First-principles data

| crystal | space group | system | measured | theory | volume per atom [Å^3/atom] |
|---|---|---|---|---|---|
| 1T-PtSe2 | P-3m1 | - | volume 20.18 Å³/atom (diffraction) | r²SCAN+D3(BJ) | 21 |
| Li2Si3O7 | Pbcm | -0.8% uniaxial deformation along [100] | unstrained Li2Si3O7 (Pbcm): volume 11.95 Å³/atom (298 K, diffraction) | HSE06 | 12 |